Calculated properties

HSE run on Y4As3Bi (Cmmm) finished: theoretical band gap = 0.00 eV
HSE run on Hf2SiGeO8 (I-4m2) finished: onset of the high-absorption region (α ≥ 10/μm) = 7.537 eV, spectral reflectance at 589 nm = 8.929 %, index of refraction at 589 nm = 1.852, extinction coefficient k at 589 nm = 0.000, index of refraction at 193 nm = 2.160, extinction coefficient k at 193 nm = 0.000
SCAN+rVV10 run on β-cristobalite silicon dioxide (I-42d), biaxial ε∥ = -1.2%, (100) plane finished: theoretical direct band gap = 6.589 eV; vs measured: unstrained SiO2 (P42/mnm): optical gap = 8.75 eV (single crystal, 290 K, optical absorption threshold)
LDA run on RbAlAsH (P63mc) finished: conduction-band effective mass = 0.41 m0
r²SCAN run on TiMo4 (C2/m), biaxial ε∥ = +3%, (010) plane finished: maximum distance from Ti to its first-shell neighbors = 2.859 Å, strain perpendicular to the (010) plane = -2.821 %
vdW-DF3-opt2 run on CO2 (carbon dioxide) (Pbcn), under 4.5 GPa pressure finished: lowest optical-branch frequency at the BZ center (negative for an imaginary mode) = -34.49 1/cm
r²SCAN run on Lu6TaO12 (R-3) finished: a = 9.628 Å, unit-cell parameter c = 9.119 Å, ρ_calc = 9.682 g/cm³, average nearest-neighbor distance ⟨dNN⟩ = 2.099 Å, shortest bond length from Lu to its first coordination sphere = 2.158 Å, maximum distance from Lu to its first-shell neighbors = 2.556 Å
MS1 run on Mg3HgZn3O7 (R3m) (remark: doubtful: it includes the strain energy of another functional's geometry) finished: heat of formation = -1.79 eV per atom
r²SCAN run on LiBSe2 (I-42d) finished: atomic volume = 17.7 Å3/atom
GGA-PBEsol run on Co2NiAg (P21/m) (remark: without LO-TO splitting) finished: maximum zone-center phonon frequency (no LO-TO splitting) = 280 1/cm
GGA-PBEsol run on InGaPAs (Pm) (remark: doubtful: the gap is so narrow that the bands may be inverted) finished: directional harmonic mean hole mass ⟨1/mh*⟩⁻¹ = 0.061 m0
HSE run on ScIn2AlGaN5 (Cm) finished: atomic volume = 13.3 Å3/atom
LCBOP (force field) run on BC8 carbon finished: atomic volume = 5.7 Å3/atom; vs measured: C (Fd-3m): volume = 5.67 Å³/atom (323 K, diffraction)
rSCAN run on scheelite-type YVO4 (I41/a) finished: directional harmonic mean hole mass ⟨1/mh*⟩⁻¹ = 2.195 m0
HSE run on Mg2CdZnS4 (P3m1), biaxial ε∥ = +2.4%, (0001) plane finished: conduction-band effective mass = 0.24 m0
r²SCAN run on Ti4ZnCd (Pmmn) finished: K0 = 103 GPa
vdW-DF-cx run on Fe3Ni (R-3m) finished: atomic volume = 11.2 Å3/atom
HSE run on Cu3As2O8 (P-1), -2.25% uniaxial strain along [100], other dimensions held (remark: not the ground state) finished: highest spin moment of any atom = 0.788 μ_B, elastic strain energy = 2.961 meV/atom, uniaxial stress (+ tensile, − compressive) = -3.426 GPa
rev-vdW-DF2 run on Hf3Br2Cl4 (P3m1), biaxial ε∥ = -0.75%, (0001) plane finished: theoretical band gap = 0.44 eV
MACE-MPA-0+D3(BJ) (machine-learned potential) run on Hg2Be4S3Se3 (P3m1) finished: Voigt–Reuss–Hill shear modulus = 33.95 GPa, isotropic Young's modulus in the Voigt–Reuss–Hill (VRH) scheme = 89.08 GPa, second-order elastic constant C11 = 115.7 GPa, second-order elastic constant C12 = 53.05 GPa, second-order elastic constant C13 = 51.48 GPa, second-order elastic constant C33 = 178.7 GPa
HSE06+D3 run on C10H12N4O5S (P1) (remark: doubtful) finished: conduction-band effective mass = 6.59 m0
LDA run on Mn2Co4AlGe (P4/mmm), +3% axial strain along [001] at fixed cross-section finished: electronic density of states near the Fermi level (within about 0.2 eV) = 0.448 states/eV per atom, spin polarization around the Fermi energy = 89.83 %, highest spin moment of any atom = 2.770 μ_B
r²SCAN run on BaPtTeS6 (P-31c) finished: ρ_calc = 4.536 g/cm³, average nearest-neighbor distance ⟨dNN⟩ = 2.471 Å, a = 6.292 Å, unit-cell parameter c = 13.93 Å
LDA run on C4H10N4O2 (P-1), at 1 GPa (remark: doubtful: the cells may differ in a second way, such as a distortion that only some of them made, so their differences needn't come from the stated change) finished: directional harmonic mean hole mass ⟨1/mh*⟩⁻¹ = 7.804 m0